1. Y2Ni2BiSb [R3m], -3% biaxial strain in the (0001) plane: DFT-PBEsol average volume per atom 20.4 Å³ per atom
2. aktashite (Cu6Hg3As4S12): r2SCAN+D3(BJ) average volume per atom 20.0 Å³ per atom; vs experiment: volume 20.31 Å³/atom (diffraction)
3. LaScAl2O6 [P-3m1], +0.5% biaxial strain in the (10-10) plane: DFT-r2SCAN average volume per atom 11.9 Å³ per atom
4. cubic RbSnF3 [Pm-3m, cubic]: DFT-PBE average volume per atom 21.2 Å³ per atom; vs experiment: RbSnF3 (P21/c): volume 20.64 Å³/atom (296 K, diffraction)
5. tetragonal Cd2SeTe [P4/mmm, tetragonal], 1.5 GPa: DFT-r2SCAN average volume per atom 25.1 Å³ per atom
6. monoclinic MgSiO3 [Cm, monoclinic], (100) biaxial strain, ε = +1.5%: rigid-ion Morse (force field) average volume per atom 10.2 Å³ per atom; vs experiment: unstrained MgSiO3 (Pbca): volume 10.42 Å³/atom (diffraction)
7. monoclinic SnZnO2 [Pm, monoclinic], 2 GPa: PBE+D3(BJ) average volume per atom 14.3 Å³ per atom
8. orthorhombic Sr5CaSnGeO2 [Amm2, orthorhombic]: optB88-vdW average volume per atom 25.6 Å³ per atom
9. cubic Sr2YVO6 [Fm-3m, cubic]: CHGNet 0.3.0 (machine-learned potential) average volume per atom 13.9 Å³ per atom
10. orthorhombic PrFe3Ni [Pnma, orthorhombic]: DFT-PBE average volume per atom 16.2 Å³ per atom
11. cubic ZrSe2 [Fm-3m, cubic]: DFT-PBE average volume per atom 23.9 Å³ per atom
12. tetragonal SrPbTi2O6 [P4/mmm, tetragonal], (001) biaxial strain, ε = -1.2%: DFT-PBE average volume per atom 12.2 Å³ per atom
13. C15 ZrFe2 [Fd-3m, cubic], -0.75% axial strain in the [110] direction: DFT-PBEsol average volume per atom 13.9 Å³ per atom; vs experiment: unstrained ZrFe2 (Fd-3m): volume 14.83 Å³/atom (diffraction)
14. TiPdSi [F-43m]: PET-OMat-S (machine-learned potential) average volume per atom 16.9 Å³ per atom
15. Ta3Si4As2 [C222]: DFT-PBEsol average volume per atom 14.9 Å³ per atom
16. rhombohedral PbCdSeTe [R3m, rhombohedral]: DFT (LDA) average volume per atom 26.8 Å³ per atom
17. rhombohedral ZrSiC2 [R3m, rhombohedral]: DFT-PBEsol average volume per atom 13.1 Å³ per atom
18. LiInHf2O6 [Pmm2]: MACE-MPA-0 (machine-learned potential) average volume per atom 14.6 Å³ per atom
19. monoclinic GeSiP2 [Cm, monoclinic], (010) biaxial strain, ε = +1.5%: PET-OMat-S (machine-learned potential) average volume per atom 17.5 Å³ per atom
20. LiCaAlF6 [P-31c]: DFT-PBE average volume per atom 12.1 Å³ per atom; vs experiment: volume 11.63 Å³/atom (diffraction)
21. Bi2RuFeO6 [R3], +3% biaxial strain in the (0001) plane: MACE-MPA-0 (machine-learned potential) average volume per atom 13.5 Å³ per atom
22. monoclinic Cd5HgSTe5 [Cm, monoclinic]: PET-OMat-S (machine-learned potential) average volume per atom 34.6 Å³ per atom
23. T′-Pr2CuO4 [I4/mmm], at 10 GPa: DFT-PBE average volume per atom 12.6 Å³ per atom; vs experiment: Pr2CuO4 (I4/mmm) at ambient pressure: volume 13.69 Å³/atom (diffraction)
24. L12 ScGa3 [Pm-3m]: DFT-PBE average volume per atom 17.5 Å³ per atom; vs experiment: volume 17.17 Å³/atom (diffraction)
25. monoclinic Hf4S5Se2Te [Cm, monoclinic]: PET-OMat-S (machine-learned potential) average volume per atom 25.1 Å³ per atom
26. rhombohedral GeBi2S2Te2 [R3m, rhombohedral]: rVV10 average volume per atom 29.0 Å³ per atom
27. triclinic Li4H4SeSO10 [P1, triclinic], +1% axial strain in the [100] direction: DFT-PBEsol average volume per atom 10.8 Å³ per atom
28. monoclinic Sc2GeSiO7 [Cm, monoclinic]: DFT-PBEsol average volume per atom 11.9 Å³ per atom
29. rhombohedral CsLiNb2O6 [R3m, rhombohedral]: DFT-PBE average volume per atom 14.3 Å³ per atom
30. monoclinic InScAlN3 [Cm, monoclinic]: PET-OMAD-S (machine-learned potential) average volume per atom 13.2 Å³ per atom
31. hexagonal La3AgSiS7 [P63, hexagonal], -1.5% axial strain in the [0001] direction: PET-OMat-S (machine-learned potential) average volume per atom 23.1 Å³ per atom; vs experiment: unstrained La3AgSiS7 (P63): volume 22.67 Å³/atom (293 K, diffraction)
32. orthorhombic K2SbNbO6 [Pmm2, orthorhombic], (100) biaxial strain, ε = -3%: PET-OMat-S (machine-learned potential) average volume per atom 12.6 Å³ per atom